DFT results

According to HSE06, substitutional K on the Rb site in Br4 Cs3 Rb1 (I4/mmm) (1 in 5) has a computed widest band gap in the vicinity of the Fermi level of 5.375 eV and a computed HOMO-LUMO energy gap ΔE<sub>HL</sub> of 5.375 eV. According to ωB97X, Nb substituting for Ti in BaSrTiSe4 (P21/m) (1 in 4) (remark: doubtful) has a computed widest band gap in the vicinity of the Fermi level of 6.414 eV. According to PBEsol+D3, Ca2 Ge1 S4 (P2<sub>1</sub>) has a computed widest band gap in the vicinity of the Fermi level of 2.392 eV and a computed HOMO-LUMO energy gap ΔE<sub>HL</sub> of 2.392 eV. At the HSE06 level, the neutral Al self-interstitial in Al2 Ga5 In1 N8 (P-4m2) (32-atom cell) shows a computed widest band gap in the vicinity of the Fermi level of 1.809 eV and a computed HOMO-LUMO energy gap ΔE<sub>HL</sub> of 0.000 eV. According to GW (G0W0@r2SCAN), substitutional Ga on the Zn site in O8 Si3 Zn2 (C2/m) (1 in 6) has a computed widest band gap in the vicinity of the Fermi level of 3.313 eV and a computed HOMO-LUMO energy gap ΔE<sub>HL</sub> of 1.653 eV. At the HISS level, wolframite-type NiMoO4 (P2/c) (remark: not the ground state) shows a computed widest band gap in the vicinity of the Fermi level of 3.518 eV, a computed HOMO-LUMO energy gap ΔE<sub>HL</sub> of 3.518 eV and a highest spin moment of any atom of 1.761 Bohr magnetons. Experiment gives NiMoO4 (P2/c) a band gap of 1.7 eV (polycrystal, 295 K, optical reflectance edge). Experiment gives NiMoO4 (C2/m) an ordered moment of 1.62 μB (for Ni, 1.5 K, neutron powder diffraction). At the DD-r2SCANH level, a neutral Se vacancy (site 1 of 3) in Mg1 Na4 Se6 Si2 (C2) (26-atom cell) shows a computed widest band gap in the vicinity of the Fermi level of 3.482 eV and a computed HOMO-LUMO energy gap ΔE<sub>HL</sub> of 3.482 eV. Measurements on undoped Mg1 Na4 Se6 Si2 (monoclinic, C2) find a band gap of 2.85 eV. According to LDA, substitutional Ru on the Ga site in B1 gallium mononitride (1 in 16) has a computed widest band gap in the vicinity of the Fermi level of 0.382 eV and a computed HOMO-LUMO energy gap ΔE<sub>HL</sub> of 0.000 eV. When undoped GaN (wurtzite, P63mc) is measured, the band gap is 3.45 eV (298 K). At the LDA level, Al3PO7 (R3m) shows a computed widest band gap in the vicinity of the Fermi level of 5.546 eV and a computed HOMO-LUMO energy gap ΔE<sub>HL</sub> of 5.546 eV. At the HSE12s level, Ni substituting for Al in wurtzite AlN (P63mc) (1 in 36) shows a computed widest band gap in the vicinity of the Fermi level of 3.311 eV, a computed HOMO-LUMO energy gap ΔE<sub>HL</sub> of 3.311 eV, a total spin moment m<sub>s</sub> of the cell of 3 Bohr magnetons and a highest spin moment of any atom of 2.054 Bohr magnetons. Measurements on undoped AlN (wurtzite, P63mc) find a band gap of 6.2 eV (300 K, direct). According to r2SCANh, the neutral Sn self-interstitial in Ag2 Sn1 Te3 (Cc) (36-atom cell) has a computed widest band gap in the vicinity of the Fermi level of 0.750 eV and a computed HOMO-LUMO energy gap ΔE<sub>HL</sub> of 0.750 eV. In the lab, undoped Ag2 Sn1 Te3 (phase not stated) shows a band gap of 0.08 eV (electrical). At the PBEsol+U level, substitutional Cu on the Hf site in cotunnite hafnium(IV) oxide (1 in 16) (remark: doubtful: the moment doesn't fit the electron count, so bands are partly filled on this k-mesh) shows a computed widest band gap in the vicinity of the Fermi level of 2.582 eV and a computed HOMO-LUMO energy gap ΔE<sub>HL</sub> of 0.000 eV. In the lab, undoped HfO2 (phase not stated) shows a band gap of 5.5 eV. According to PBEsol, substitutional Ir on the Nb site (6-fold site) in Dion–Jacobson phase CsSr<sub>2</sub>Nb<sub>3</sub>O<sub>10</sub> (1 in 6) has a computed widest band gap in the vicinity of the Fermi level of 0.384 eV and a computed HOMO-LUMO energy gap ΔE<sub>HL</sub> of 0.000 eV. According to r2SCAN, Cl5 Cs2 Nb1 Se1 (I4mm) has a computed widest band gap in the vicinity of the Fermi level of 1.888 eV and a computed HOMO-LUMO energy gap ΔE<sub>HL</sub> of 1.888 eV. According to HISS, substitutional Bi on the Mg site in Au2 F8 Mg1 (P2<sub>1</sub>/c) (1 in 4) (remark: doubtful) has a computed widest band gap in the vicinity of the Fermi level of 3.599 eV. At the rev-vdW-DF2 level, P substituting for C in C (Fd-3m) (1 in 32) shows a computed widest band gap in the vicinity of the Fermi level of 4.007 eV and a computed HOMO-LUMO energy gap ΔE<sub>HL</sub> of 0.000 eV. Experimentally, undoped C (diamond, Fd-3m) has a band gap of 5.5 eV (bulk). According to HSE06, Ca1 O5 V2 (P2<sub>1</sub>/m) has a computed widest band gap in the vicinity of the Fermi level of 3.373 eV, a computed HOMO-LUMO energy gap ΔE<sub>HL</sub> of 3.373 eV and a highest spin moment of any atom of 0.774 Bohr magnetons. According to PBE0-1/3, neutral Re on the Li site in Ca2 Li1 O6 Re1 (C2/m) (40-atom cell) has a computed widest band gap in the vicinity of the Fermi level of 2.460 eV and a computed HOMO-LUMO energy gap ΔE<sub>HL</sub> of 0.706 eV. According to HSE06, a neutral Zn vacancy (next to 4 S) in Mg2 S5 Te1 Zn4 (P3) (36-atom cell) has a computed widest band gap in the vicinity of the Fermi level of 3.341 eV and a computed HOMO-LUMO energy gap ΔE<sub>HL</sub> of 0.000 eV. According to DD-RSH-CAM, Ga5 N6 Sc1 (P3m1) has a computed widest band gap in the vicinity of the Fermi level of 3.632 eV and a computed HOMO-LUMO energy gap ΔE<sub>HL</sub> of 3.632 eV. At the HSE06 level, a neutral S vacancy (site 1 of 2) in S2 Se3 Te1 Zn6 (Cm) (36-atom cell) shows a computed widest band gap in the vicinity of the Fermi level of 2.191 eV and a computed HOMO-LUMO energy gap ΔE<sub>HL</sub> of 2.191 eV. According to HSE06, substitutional Cd on the Fe site in Al1 Fe1 La2 O6 (C2/m) (1 in 4) (remark: not the ground state) has a computed widest band gap in the vicinity of the Fermi level of 1.750 eV, a computed HOMO-LUMO energy gap ΔE<sub>HL</sub> of 1.750 eV and a highest spin moment of any atom of 4.146 Bohr magnetons. According to HSE06, substitutional Pt on the Zn site in Ba2 O3 Zn1 (C2/c) (1 in 4) has a computed widest band gap in the vicinity of the Fermi level of 3.134 eV and a computed HOMO-LUMO energy gap ΔE<sub>HL</sub> of 3.134 eV. According to TM, xilingolite (Pb<sub>3</sub>Bi<sub>2</sub>S<sub>6</sub>) has a computed widest band gap in the vicinity of the Fermi level of 0.675 eV and a computed HOMO-LUMO energy gap ΔE<sub>HL</sub> of 0.675 eV. According to DD-RSH-CAM, substitutional Se on the Li site in ferroelectric lithium metatantalate (1 in 8) (remark: doubtful) has a computed widest band gap in the vicinity of the Fermi level of 1.950 eV. Experimentally, undoped LiTaO3 (near-stoichiometric ferroelectric LiTaO3, R3c) has an optical gap of 4.7 eV (UV-visible-NIR absorption). According to r2SCAN+D3(BJ), substitutional Cd on the In site (next to 1 In and 3 Se) in Ga1 In2 Se3 (C2/m) (1 in 12) has a computed widest band gap in the vicinity of the Fermi level of 1.130 eV and a computed HOMO-LUMO energy gap ΔE<sub>HL</sub> of 0.000 eV. At the HSE06 level, Ga substituting for C in Sr2CN2ClBr (Cm) (25% Ga) shows a computed widest band gap in the vicinity of the Fermi level of 2.949 eV, a computed HOMO-LUMO energy gap ΔE<sub>HL</sub> of 1.692 eV, a total spin moment m<sub>s</sub> of the cell of 1 Bohr magnetons and a highest spin moment of any atom of 0.609 Bohr magnetons. According to mBEEF, Cd7 Mg1 S1 Se7 (P3m1) has a computed widest band gap in the vicinity of the Fermi level of 1.440 eV and a computed HOMO-LUMO energy gap ΔE<sub>HL</sub> of 1.440 eV. According to HSE06, Zn substituting for In in InPb2I5 (Fmmm) (1 in 4) has a computed widest band gap in the vicinity of the Fermi level of 1.004 eV, a computed HOMO-LUMO energy gap ΔE<sub>HL</sub> of 1.004 eV, a total spin moment m<sub>s</sub> of the cell of 1 Bohr magnetons and a highest spin moment of any atom of 0.605 Bohr magnetons. At the HSE06 level, substitutional P on the O site (site 4 of 4) in Cu2 Ga1 In1 O4 (Imm2) (1 in 16) (remark: doubtful) shows a computed widest band gap in the vicinity of the Fermi level of 0.642 eV, a total spin moment m<sub>s</sub> of the cell of 1 Bohr magnetons and a highest spin moment of any atom of 0.246 Bohr magnetons. At the LC-ωPBE level, a neutral Se vacancy (site 1 of 2) in Pb4 S1 Se3 (Imm2) (32-atom cell) shows a computed widest band gap in the vicinity of the Fermi level of 2.909 eV and a computed HOMO-LUMO energy gap ΔE<sub>HL</sub> of 2.909 eV. At the LDA+U level, Ti substituting for Sn in SnSb2Te4 (R-3m) (1 in 4) (remark: doubtful: the moment doesn't fit the electron count, so bands are partly filled on this k-mesh) shows a computed widest band gap in the vicinity of the Fermi level of 0.318 eV and a computed HOMO-LUMO energy gap ΔE<sub>HL</sub> of 0.000 eV.